Calculated properties

## GeGa2Sb2Te7 in P3m1, No. 156
LDA results
density of states within about 0.4 eV of the Fermi level: 0.347 states/eV per atom

## rock-salt CrN
PBEsol results
remark: not the ground state
density of states within about 0.4 eV of the Fermi level: 0.992 states/eV per atom
spin polarisation near the Fermi level: 52.30 %
largest spin moment on one atom: 1.731 μB
lab value: ordered moment = 2.4 μB (for Cr, in the orthorhombic phase below the Néel point, by neutron diffraction)